Calculated properties

ordered Mg0.5Zn0.5S0.5Se0.25Te0.25 (#1); HSE06@PBE; computed band gap 2.26 eV
ordered Hf0.5Zr0.5S1.5Se0.5 (#156), +1% uniaxial strain along [0001]; LDA; computed band gap 0.28 eV
SnSe (#139); r2SCAN; computed band gap 0.00 eV [observed: SnSe (orthorhombic GeS type, Pnma): band gap 0.9 eV]
ordered In0.5Ga0.25Al0.25P (#160), at 2 GPa; r2SCAN; computed band gap 1.34 eV [observed: In0.5Ga0.25Al0.25P (alloy, F-43m) at ambient pressure: band gap 2.25 eV (disordered alloy, at direct-indirect crossover composition)]
SnS2, nanosheet; HSE06@PBE; computed band gap 2.43 eV
ordered Ga0.5Al0.5N (#31), +1.6% biaxial strain in the (001) plane; HSE06@PBE; computed band gap 3.85 eV
Zr3GeO8 (C2/m); PBE0@PBE; computed band gap 4.84 eV
Ga3PAsSb (#44); r2SCAN+rVV10; computed band gap 0.78 eV